First-principles data

formula & symmetry & case & theory & remark & volume per atom [Å3/atom] & experiment \\
\hline
Li4Rh2HgPb & R3m, No. 160 & - & DFT-PBEsol & - & 15.5 & - \\
Cd3HgTe4 & P-43m, No. 215 & under biaxial strain of +1% in the (001) plane & PET-OMat-S+D3(BJ) (machine-learned potential) & - & 35.0 & - \\
PbSnSe3 & R3m, No. 160 & - & r2SCAN+rVV10 & - & 27.5 & - \\
PbSnSeTe & P4/mmm, No. 123 & - & PET-MAD-S 1.6 (machine-learned potential) & - & 31.4 & - \\
Cs2GeI6 & Fm-3m & - & DFT-PBE & - & 45.9 & - \\
calcite-type AlBO3 & R-3c & - & PET-OMat-S (machine-learned potential) & - & 8.1 & volume = 7.91 Å³/atom (diffraction) \\
Sn5S4Se & Immm, No. 71 & - & DFT (LDA) & - & 23.6 & - \\
Cd3Mn2Te5 & R-3m & - & MACE-MPA-0 (machine-learned potential) & not the ground state & 27.3 & - \\
BC8 Sn & - & - & DFT (r2SCAN) & - & 32.2 & Sn (I41/amd): volume = 27.05 Å³/atom (diffraction) \\
Zn2SSe & R3m & - & DFT-PBE & - & 22.0 & - \\
Fe3CoNi8 & Pmmm, No. 47 & under biaxial strain of -0.75% in the (100) plane & MACE-MPA-0 (machine-learned potential) & - & 11.1 & - \\
InGaZnO4 & R3m, No. 160 & under biaxial strain of -0.8% in the (0001) plane & DFT-PBE & - & 12.0 & - \\
2H-SiGe & - & - & PET-OMat-S (machine-learned potential) & - & 21.9 & - \\
In2Al8P5Sb5 & Cm, No. 8 & +1.5% [010] uniaxial strain & DFT (r2SCAN) & - & 25.8 & - \\
In2AsP & P3m1, No. 156 & under biaxial strain of +1% in the (0001) plane & DFT (r2SCAN) & - & 27.5 & - \\
Co2GeSi & P21, No. 4 & -0.75% [100] uniaxial strain & MACE-MPA-0+D3(BJ) (machine-learned potential) & - & 11.2 & - \\
PbHfN2 & P4/nmm, No. 129 & - & CHGNet 0.3.0 (machine-learned potential) & - & 16.8 & - \\
Pd2GeSi & Pmn21 & - & DFT (LDA) & - & 14.9 & - \\
Sb2Te3 & C2/c, No. 15 & at 2 gigapascals & PBE+D3(BJ) & - & 28.1 & Sb2Te3 (R-3m) at ambient pressure: volume = 31.97 Å³/atom (302 K, diffraction) \\
LuScTa2O8 & P2, No. 3 & under biaxial strain of -1.5% in the (001) plane & DFT-PBE & - & 12.0 & - \\
BaTbFe3O7 & Cmm2, No. 35 & - & PBE+U & - & 15.3 & - \\
K3Cl2I & P-6m2, No. 187 & - & DFT (LDA) & - & 31.8 & - \\
Mo4SSeTe6 & Pm, No. 6 & - & PBE+D3(BJ) & - & 22.6 & - \\
Dy2O2Te & I4/mmm, No. 139 & under biaxial strain of +1.5% in the (001) plane & DFT-PBE & - & 20.2 & unstrained Dy2O2Te (I4/mmm): volume = 19.09 Å³/atom (diffraction) \\